Computed values

Crystal  Space group  Case  Method  Remark  Result  measured
tetragonal ZnSb2  #92  temperature: 300, mass of: Zn, mass: 200.0  Boltzmann equation in r2SCAN, with Zn's mass set to 200  -  wave-like tunneling fraction of the lattice thermal conductivity at 300 K from the Boltzmann transport equation in r2SCAN with the mass of one element altered 1.75 %; four-phonon contribution to the total scattering rate of heat-carrying phonons at 300 K with one element's mass modified (BTE, r2SCAN) 8.5 %; phonon MFP at 50% κL accumulation at 300 K from the r2SCAN BTE with the atomic mass of one element modified 346.2 nm; a-axis lattice thermal conductivity κ_lat at 300 K with mass substitution on one element (r2SCAN, phonon BTE) 4.97 W m-1 K-1; κL along b at 300 K (r2SCAN, phonon BTE, modified mass for one element) 4.97 W m-1 K-1; lattice thermal conductivity along the c axis at 300 K (BTE, r2SCAN, one element's mass modified) 4.58 W m-1 K-1  -
monoclinic AuAgNa2S2  #12  -  r2SCANh  -  theoretical smallest valence-to-conduction band separation at the same k-point 3.28 eV; theoretical band gap in the presence of spin-orbit coupling 2.74 eV; theoretical density 5.32 g/cm³; E_compound − E_competing phases 43 meV atom⁻¹  -
monoclinic Ga2InFe  #14  temperature: 300, bands: hse06, carriers: holes, doping: 19  AMSET without the carriers' screening of phonons (r2SCAN's bands fitted to HSE06's, with spin-orbit coupling)  -  Seebeck coefficient calculated with AMSET at 300 K and a hole concentration of 10¹⁹ cm⁻³ 356 uV/K; AMSET power factor S²σ at optimal hole doping at 300 K 31.1 μW/(cm K²); (S²σ)_max for hole doping along the highest-PF axis (AMSET, T = 300 K) 46.0 μW/(cm K²); thermoelectric power factor (PF) anisotropy ratio, best/worst axis, with hole doping optimized for the best axis (AMSET, T = 300 K) 2.3; dimensionless figure of merit at 300 K, optimized over hole concentration, for an assumed phonon thermal conductivity 0.70  -
Er10Bi2Pt2Sn7Ge3O42  C2/m  -  DFT (r2SCAN)  4f levels left out  theoretical band gap Eg 2.31 eV  -
monoclinic CuLaO3  #15  -  r2SCAN+U  -  volume 13.9 Å^3/atom  CuLaO3 (P4/mmm): volume = 11.59 Å³/atom (diffraction)
rhombohedral Ca3GeSe4  #166  -  r2SCAN+rVV10  -  total magnetic moment per atom 0.00 μB per atom  -
Ti5CuBi3  P63/mcm  -  Ziman's formula (on r2SCAN's electron-phonon coupling, with PBEsol's spin-orbit correction)  -  d ln ρe-ph/dT at T = 300 K (r2SCAN, SOC-corrected where applicable) 0.361 % per K  -
LaPd3Au9  C2/m  -  DFT (r2SCAN)  -  formation enthalpy -0.33 eV atom⁻¹  -
monoclinic Li2I3  #12  -  G0W0 with spin-orbit coupling  -  theoretical band gap Eg 3.27 eV  -
Ta5Mo4B2  Cmmm  spin-orbit: if heavy  Ziman's formula (on r2SCAN's electron-phonon coupling, with PBEsol's spin-orbit correction)  -  d ln ρe-ph/dT at T = 300 K (r2SCAN, SOC-corrected where applicable) 0.382 % per K  -
CuPt2TiO7  P2/m  -  r2SCAN+U  -  volume 10.9 Å^3/atom  -
Ge2O3  R-3c  -  G₀W₀@r2SCAN  -  G0W0 Fermi surface complexity factor for holes 1.3; mh* (G0W0, lightest direction) 0.24 mₑ; G₀W₀ quasiparticle hole mass in the direction of largest mass 0.88 mₑ; assured hole complexity factor (G0W0) 1.3; assured hole density-of-states effective mass (G0W0) 0.55 mₑ  -
tetragonal BeRuGe  #107  temperature: 300  DFT (r2SCAN)  -  four-phonon scattering fraction for heat-carrying modes at 300 K from the Boltzmann transport equation with r2SCAN 8.0 %; phonon MFP at 50% of cumulative κL at 300 K from the Boltzmann transport equation with r2SCAN 57.5 nm; r2SCAN gain in phonon thermal conductivity at 300 K with all elements monoisotopic 16.2 %  -
monoclinic vanadium(III) oxyfluoride  #11  -  r2SCAN+U  -  bulk modulus 116 GPa  -
tetragonal GaInTl2Te4  #125  temperature: 300  r2SCAN+rVV10  -  largest eigenvalue of κ_lat (r2SCAN, phonon BTE, T = 300 K) 0.75 W m-1 K-1; average lattice thermal conductivity κL at 300 K without isotope scattering (Boltzmann transport equation, r2SCAN) 0.42 W m-1 K-1; four-phonon scattering fraction for heat-carrying modes at 300 K from the Boltzmann transport equation with r2SCAN 30.6 %; phonon MFP at 50% of cumulative κL at 300 K from the Boltzmann transport equation with r2SCAN 3.3 nm; lattice thermal conductivity κa at 300 K from r2SCAN BTE calculations 0.24 W m-1 K-1; component of the lattice thermal conductivity tensor along b at 300 K (DFT-r2SCAN, BTE) 0.24 W m-1 K-1  -
hexagonal SnNaN  #186  (20-21) slab  r2SCAN+rVV10  may be polar  E_surf 1.01 J/m²  -